[hybrid DFT (HSE06)] In2Al2P3As (R3m) (remark: doubtful: it includes the strain energy of another functional's geometry): ΔE_f = -0.5 eV per atom
[hybrid DFT (HSE06)] CoB (Pnma), -0.8% biaxial strain in the (001) plane: wavenumber of the lowest-lying optical phonon at the Brillouin zone centre (negative if imaginary) = 203.4 cm^-1
[DFT (PBEsol)] Ba2VS2Se2 (I4/mmm): magnetic moment per atom = 0.1 μ_B/atom
[SG4] Hg2Zn4S3Te3 (P3m1) (remark: without LO-TO splitting): highest optical phonon frequency at Γ = 319 cm^-1
[RPA@r2SCAN] La2H2Te2SeS (Pm) (remark: doubtful: it includes the strain energy of another functional's geometry): ΔH_mix relative to LaHTeSe (Pm) and LaHTeS (Pm) = 13.33 meV atom⁻¹
[DFT (PBEsol)] rhombohedral CdSnO3, biaxial ε_∥ = -2.4%, (10-10) plane (remark: doubtful): mean high-frequency relative permittivity = 4.961, isotropically averaged refractive index n(λ → ∞) = 2.227
[DFT (PBEsol)] Mn4Pd3Pt (P4/mmm) (remark: not the ground state; without LO-TO splitting): highest optical phonon frequency at Γ = 250 cm^-1
[MACE-MPA-0 (machine-learned potential)] AlB2 (P6/mmm), under uniaxial strain of -1% in the [0001] direction (remark: without LO-TO splitting): highest optical phonon frequency at Γ = 633 cm^-1 [experiment: unstrained AlB2 (hexagonal AlB2-type, P6/mmm): highest zone-centre phonon 980 cm⁻¹ (Raman scattering)]